When HfZr2NbN4 [R3m] (-0.75% uniaxial strain along [0001]) is calculated with MACE-MPA-0 (machine-learned potential), the volume is 12 Å³ per atom.
When WMoSeSTe2 [P3m1] ([11-20] axis strained uniaxially by +1.6%) is calculated with PBEsol, the calculated smallest direct gap is 0.779 eV.
When In2GaAlN4 [Pm] ([010] axis strained uniaxially by -1%) is calculated with GFN1-xTB (tight binding), the energy relative to the unstrained cell is 0.480 meV/atom and the uniaxial stress, positive in tension is -1.032 GPa.
We ran PBEsol on tetragonal Ba-122 and found that its density of states within about 0.2 eV of the Fermi level is 0.628 states/eV per atom.
We ran PET-MAD-S 1.6 (machine-learned potential) on TaNbN2 [C2] and found that its bulk modulus is 270 GPa.
When WMo [Cmmm] (-1.6% uniaxial strain along [001]) is calculated with PBE, the calculated band gap is 0.0 eV.
We ran r²SCAN on Ca2HgB2O6 [R-3m] and found that its volume is 12 Å³ per atom.
When TiTaGeSi3 [C2] (under an applied pressure of 3 GPa) is calculated with PBEsol, the volume is 14 Å³ per atom.
When Pr2CoTiO6 [Fm-3m] is calculated with PBEsol, the formation energy is -2.8 eV per atom.
When Sr2TiPbO6 [Fm-3m] is calculated with MACE-MPA-0+D3(BJ) (machine-learned potential), the bulk modulus is 143 GPa.
We ran PBEsol on Cd2Sn4S3Se3 [P2/m] (at the lattice parameters of Pb2Sn4S3Se3) and found that its mean distance to the nearest neighbour is 2.854 Å and its mean distance from the Cd site to its 6 nearest neighbours is 2.880 Å.
When AuAg3 [R-3m] is calculated with PBEsol, the density of states within about 0.2 eV of the Fermi level is 0.267 states/eV per atom and the mean Fermi velocity is 13.34 10⁵ m/s.
When LiCo3O6 [C2/m] is calculated with HSE06, the net magnetic moment is 0.2 μB per atom.
We ran r²SCAN on SiC [I212121] and found that its volume is 11 Å³ per atom. Measurements on SiC (R3m) find a volume of 10.34 Å³/atom (diffraction).
When MoSeTe [P-6m2] is calculated with PBE+D3(BJ) (remark: without LO-TO splitting), the highest zone-center phonon frequency is 336 cm⁻¹.
When Sc2InAlN4 [P2/m] (+5.4% shear deformation between [100] and [010]) is calculated with SevenNet-l3i5 (machine-learned potential), the energy relative to the unstrained cell is 9.632 meV/atom and the shear stress is 5.107 GPa.
When Cu3S2 [P4mm] is calculated with PBEsol, the formation energy is -0.1 eV per atom.
We ran GFN1-xTB (tight binding) on zinc-blende gallium(III) arsenide ([111] axis strained uniaxially by +2%) and found that its energy relative to the unstrained cell is 2.677 meV/atom and its uniaxial stress, positive in tension is 1.787 GPa.
We ran PBEsol on B2 MgAg (-0.75% (111) biaxial strain) (remark: without LO-TO splitting) and found that its highest zone-center phonon frequency is 217 cm⁻¹.
When Mg2SSe [P4/mmm] ([110] axis strained uniaxially by -0.75%) is calculated with GW (G₀W₀@PBE), the calculated smallest direct gap is 3.607 eV.
When wurtzite gallium(III) nitride (+2% (0001) biaxial strain) is calculated with Stillinger-Weber (force field), the volume is 12 Å³ per atom. In experiments on unstrained GaN (P63mc), the volume is 11.52 Å³/atom (diffraction).
When YGa2AlN4 [Pm] is calculated with rVV10, the calculated band gap is 1.1 eV.
We ran PBEsol on TaWN2 [P4/mmm] and found that its formation energy is -0.5 eV per atom.
We ran PBEsol on rock-salt zinc(II) oxide and found that its volume is 10 Å³ per atom. Experiment gives ZnO (P63mc) a volume of 11.90 Å³/atom (293 K, diffraction).
When SrTi2HfO6 [P4/mmm] is calculated with PBEsol, the density is 6.710 g/cm³, the mean distance to the nearest neighbour is 2.053 Å, the lattice constant a is 3.855 Å, the lattice constant c is 7.623 Å and the mean distance from the Hf site to its 12 nearest neighbours is 2.606 Å.
When Al13Os4 [C2/m] (+2.4% shear deformation between [001] and [010]) is calculated with PBEsol, the density of states within about 0.4 eV of the Fermi level is 0.250 states/eV per atom, the energy relative to the unstrained cell is 2.560 meV/atom and the shear stress is 2.249 GPa.
We ran PET-MAD-S 1.6+D3(BJ) (machine-learned potential) on tetradymite-type Sb2SeTe2 [R-3m] (+1.5% uniaxial strain along [11-20]) and found that its lowest optical phonon at the zone centre (negative if imaginary) is 42.41 cm⁻¹.
We ran HSE06 on scandium tantalate [P2_1/c] (-3.6% (001) biaxial strain) and found that its calculated band gap is 5.5 eV.
When ScAuGe [P6_3mc] (+1% (11-20) biaxial strain) is calculated with r²SCAN (remark: doubtful: the average over energy may be far from the value at the Fermi level itself, and can even change the other way), the density of states within about 0.2 eV of the Fermi level is 0.325 states/eV per atom.
When LaFeGa2O6 [I-42m] is calculated with PBEsol, the formation energy is -2.0 eV per atom.
We ran PBE+U on EuRu4P2 [P4_2/mnm] and found that its net magnetic moment is 1.0 μB per atom.
We ran PBEsol on TiSiO4 [Cmmm] (remark: without LO-TO splitting) and found that its highest zone-center phonon frequency is 849 cm⁻¹.